Calculated properties

compound, space group, system, theory, remark, calculated band gap [eV], experimental value
InCuMg₂S₄, I4̄2m, -, HSE06, -, 2.43, -
SnCdTeO₆, P312, -, DD-RSH-CAM, -, 4.86, -
MnBaO₂, Cmcm, -, HSE06, -, 0.00, -
InAl₂Rh, I4̄m2, -, SCAN, -, 0.00, -
Cu₇Ge, Fm3̄m, shear strain of +2.25% between the [110] and [001] directions, AM05, -, 0.00, -
SnCaSe₂, R3̄m, cell parameters taken from SrSnSe₂, HSE06, -, 1.53, -
strontium peroxide (SrO₂), Cmcm, "uniaxial strain ∥ [001]: +2.25%, transverse dimensions constant", GW (G0W0@HSE06), -, 5.77, -
RbPN₂, Fd3̄m, -, PBEsol, -, 2.77, -
Ga₂NP, P3m1, +1.2% biaxial strain parallel to (101̄0), HSE06, -, 0.00, -
Hf₂SrBaO₆, R3, shear strain of +0.75% between the [0001] and [112̄0] directions, DD-RSH-CAM, -, 7.56, -
Pd₂LaBaP₂, P3̄m1, -, HSE06, -, 0.00, -
Ir₂NbZr₂, Immm, -, HSE06, -, 0.00, -
Y₂SrBaSe₆, Cm, -, HSE12+SOC, -, 3.12, -
SrB₂C₂, I4/mcm, -, r²SCANh, -, 0.97, -
zinc metagermanate (ZnGeO₃), R3̄, cell parameters taken from ZnSnO₃, HISS, -, 3.87, -
cobalt monosilicide (CoSi), P2₁/c, -, HSE12s, -, 0.00, -
strontium metatantalate (SrTa₂O₆), P4/mmm, -, HSE06, -, 3.55, "SrTa2O6 (Pnma): band gap = 4.4 eV (powder, diffuse-reflection absorption spectroscopy)"
SnPbSeTe, Amm2, -, rev-vdW-DF2, -, 0.00, -
TiW₂SiC₄, P3m1, +2% biaxial strain parallel to (0001), HSE06, -, 0.00, -
ZnTi₄, I4/mmm, -1.2% biaxial strain parallel to (100), HSEsol, -, 0.00, -
AlBF₄, I4̄2m, -, HSE06, -, 4.88, -
magnesium silicon arsenide (MgSiAs₂), Pna2₁, -, r²SCANh, -, 2.23, MgSiAs2 (I-42d): band gap = 1.83 eV
CaSnPbTe3, Imm2, -, HSE06, -, 1.28, -
In₂AuIr, Pmmm, -, r2SCAN, -, 0.00, -
LaFBr₂, P6₃/mmc, uniaxial strain ∥ [112̄0]: -0.75%, PBEsol+D3(BJ), doubtful: it relaxed to a cell whose proportions differ from the given one's by over 8%, 3.38, -
RhRbTe₂, P3̄m1, -, QSGW, -, 1.28, -
Ga7NP3Bi3, R3m, -, HSEsol, -, 0.00, -
Sn₃Ni₂Cu₄Sb₃, R32, +1% biaxial strain parallel to (112̄0), optB88-vdW, -, 0.00, -
Al₂B₃N₅, R3m, at 20 GPa, GW (G0W0@PBEsol), -, 3.87, -
Si₃GeSn₂, I4̄m2, +1% biaxial strain parallel to (001), r2SCAN, -, 0.39, -
HfNi2Cu, I-4m2, -, r²SCAN+rVV10, -, 0.00, -
hexagonal NiCoP, P6̄2m, -, HSE06, -, 0.00, -